Simulation summary

At the WC level, Sn5SSe4 (space group C2/m) (at 6 GPa) shows a 589 nm reflectivity of 67.49 %, a refractive index at 589 nm of 4.516, an optical constant k at λ = 589 nm of 5.015, a refractive index at 193 nm of 1.086 and an optical constant k at λ = 193 nm of 1.865.
At the DFT (r2SCAN) level, MoSi$_2$ (space group Cmcm) (lattice parameters set to TiSi$_2$ values) shows a D(E) averaged from about 0.2 eV below to about 0.2 eV above E$_F$ of 0.617 states/eV per atom.
At the DFT (r2SCAN) level, Zr$_{12}$In$_2$SnBi (space group Fm$\bar{3}$) shows a calculated density of 7.567 g/cm³, an average distance from each atom to its closest neighbor of 2.894 Å, an a-axis lattice constant of 11.32 Å and a mean Sn-site bond distance (CN = 12) of 3.133 Å.
At the LAK level, monoclinic Cr$_5$Te$_8$ shows a net spin moment of 1.11 μ_B/atom. Experimentally, CrTe1.6 (alloy, C2/m) has a saturation moment per atom of 0.9231 μB (saturation magnetization).
At the DFT (r2SCAN) level, TaNb4 (space group C2/m) shows a calculated density of 10.18 g/cm³, an average distance from each atom to its closest neighbor of 2.842 Å, an a-axis lattice constant of 13.67 Å, a cell parameter along the b axis of 4.674 Å, a c-axis length of 2.848 Å and a conventional unit cell angle β of 98.03 degrees.
At the hybrid DFT (HSE06) level, Eu$_4$MgIn$_3$ (space group R$\bar{3}$m) shows a D(E) averaged from about 0.2 eV below to about 0.2 eV above E$_F$ of 0.534 states/eV per atom, a near-E$_F$ spin polarization of -9.47 % and a max. atomic spin moment m$_s$ of 7.017 Bohr magnetons.
At the DFT (r2SCAN) level, La$_2$Ir$_5$PtCd (space group Cm) (at a pressure of 10 GPa) shows an a-axis lattice constant of 9.626 Å, a cell parameter along the b axis of 5.527 Å, a c-axis length of 6.227 Å, a calculated density of 15.51 g/cm³, an average distance from each atom to its closest neighbor of 2.669 Å and a distance from lanthanum to the closest atom in its first coordination shell of 2.954 Å.
According to r2SCANh, Cs$_2$LuInI$_6$ (space group P4/mmm) (P4/mmm-ordered, unlike-pair fraction 67%) has a theoretical electronic band gap of 1.91 eV.
At the r2SCANh level, RaMoF$_6$ (space group R$\bar{3}$m) (-2% isotropic strain within the (11$\bar{2}$0) plane) shows a net spin moment of 0.25 μ_B/atom.
At the DFT (PBEsol) level, SnC2N4 (space group Pn-3m) shows a CBM effective mass of 1.26 mₑ.
At the r2SCAN+SOC level, Cs$_4$In$_4$As$_3$P (space group P1) (remark: doubtful: it includes the strain energy of another functional's geometry) shows a ΔH$_f$ of -0.57 eV/atom.
According to PBEsol+DMFT, TaNbS$_4$ (space group P2/m) has a largest long-lived d-shell local moment in the paramagnetic state of 0.174 Bohr magnetons, a largest unscreened (instantaneous) d-shell local moment of 1.682 Bohr magnetons and a quasiparticle mass renormalisation of 1.076.
At the DFT (r2SCAN) level, CsKZn2P2 (space group P-3m1) (on the lattice of CsKZn2As2) shows a compression modulus of 27 GPa.
According to TM, TiNb$_2$TaC$_4$ (space group P2/m) has a D(E) averaged from about 0.2 eV below to about 0.2 eV above E$_F$ of 0.335 states/eV per atom.
At the RS-DDH level, SrPbMo$_2$O$_8$ (space group I$\bar{4}$) (-1.6% [001] uniaxial strain) shows a theoretical electronic band gap of 4.92 eV.
According to GAM, tetragonal U$_3$Si has a D(E) averaged from about 0.2 eV below to about 0.2 eV above E$_F$ of 2.499 states/eV per atom.
At the DFT (r2SCAN) level, Ba$_3$GeAlSn$_2$ (space group Imm2) (-1.5% [100] uniaxial strain) shows a largest Al–ligand distance in the first coordination shell of 2.709 Å and an average transverse strain of 0.316 %.
At the DFT (r2SCAN) level, VFeAs2 (space group Pmc21) shows a D(E) averaged from about 0.2 eV below to about 0.2 eV above E$_F$ of 0.384 states/eV per atom, a near-E$_F$ spin polarization of 27.89 %, a Hill shear modulus of 85.46 GPa, a VRH Young's modulus of 207.6 GPa, a max. atomic spin moment m$_s$ of 1.948 Bohr magnetons and a Poisson's ratio (Voigt–Reuss–Hill average) of 0.214.
At the hybrid DFT (HSE06) level, UPt$_2$Si$_2$ (space group I4/mmm) shows a theoretical electronic band gap of 0.00 eV. As measured, UPt2Si2 (CaBe2Ge2 type, P4/nmm) has a band gap of 0 eV (a metal, no gap).
At the hybrid DFT (HSE06) level, Yb$_2$O$_2$S (space group P$\bar{3}$m1) (at a pressure of 3 GPa) shows a volume per atom of 14.9 Å³ per atom.
According to hybrid DFT (HSE06), NbCoSe2 (space group P-4m2) has a D(E) averaged from about 0.2 eV below to about 0.2 eV above E$_F$ of 0.327 states/eV per atom, a near-E$_F$ spin polarization of 46.66 % and a max. atomic spin moment m$_s$ of 1.858 Bohr magnetons.
According to HLE17, NaLuAg$_2$Cl$_6$ (space group R3) (at a pressure of 6 GPa) (remark: doubtful) has a directionally averaged hole effective mass (harmonic mean) of 1.619 mₑ.
At the DFT (r2SCAN) level, BaYAgSe3 (space group Cmcm) (-2% biaxial strain in the (001) plane) shows a theoretical lowest direct band-gap energy E$_{dir}$ of 1.929 eV.
According to LAK, Ti$_2$NbGa$_2$ (space group P4/mbm) has a theoretical electronic band gap of 0.00 eV.